First-principles data

compound, symmetry, method, atomic volume [Å³/atom], observed
rhombohedral Cr2MnMgSe6, #146, r2SCAN, 21, -
monoclinic Pd4Te3Se2, #12, r2SCAN, 22, -
SnTe2, R-3m, r2SCAN+rVV10, 32, -
tetragonal In2Pt9Cr, #123, r2SCAN, 16, -
tetragonal FeMg3Sc4, #123, r2SCAN, 22, -
orthorhombic HfPuO3, #62, r2SCAN, 13, -
orthorhombic PaCa2S4, #55, r2SCAN, 25, -
hexagonal Al3Au2NiHf3, #189, r2SCAN, 17, -
orthorhombic OsSc3O, #63, r2SCAN, 16, -
hexagonal AcH3S3O12, #173, r2SCAN, 13, -
tetragonal Ra3Tl2O6, #139, r2SCAN, 19, -
monoclinic Au2CuF8, #14, r2SCAN+U, 14, -
triclinic Fe2Tl3Cl8, #2, r2SCAN+U+rVV10, 28, -
monoclinic CoCu3Sr2Ba2O12, #6, r2SCAN, 12, -
Sr3Zn2Ga3, Cmcm, r2SCAN, 25, -
monoclinic Y6P2Te3S, #12, r2SCAN+rVV10, 25, -
monoclinic C6H14N8O2, #15, r2SCAN+rVV10, 9, "volume = 9.36 Å³/atom (294 K, diffraction)"
ScAuSn, P63mc, r2SCAN, 21, ScAuSn (F-43m): volume = 22.04 Å³/atom (diffraction)
triclinic C6H3ONCl4, #2, r2SCAN+rVV10, 15, "volume = 15.22 Å³/atom (100 K, diffraction)"
Ag7Se3F, Cm, r2SCAN, 19, -
orthorhombic InNi3Sc3, #63, r2SCAN, 17, -
orthorhombic Pd8Sr2P, #38, r2SCAN, 19, -
tetragonal Al3Fe4, #139, r2SCAN, 13, -
YNi6Ga6, Immm, r2SCAN, 13, -
trigonal HgK6O2, #162, r2SCAN+rVV10, 36, -
tetragonal Au5AgGe, #123, r2SCAN, 18, -
monoclinic VHf2Ba3O9, #12, r2SCAN+U, 14, -
monoclinic InCu2Ca8, #12, r2SCAN, 32, -
monoclinic Sn2Au2Pd3, #12, r2SCAN, 18, -
tetragonal K7O2Cl3, #139, r2SCAN+rVV10, 28, -
orthorhombic NiY2Ge3, #25, r2SCAN, 20, -
monoclinic CePb3Na2Se6, #12, r2SCAN+rVV10, 27, -